ThSi2-type BaGe2 in I41/amd
functional: r²SCAN
lattice parameter a: 4.801 angstrom
unit-cell parameter c: 14.694 angstrom
lab value: a = 4.755, c = 14.731 Å (diffraction)

D024 HfPd3 in P63/mmc
functional: PBE0
lattice parameter a: 5.621 angstrom
unit-cell parameter c: 9.237 angstrom
lab value: a = 5.595, c = 9.192 Å (DO24)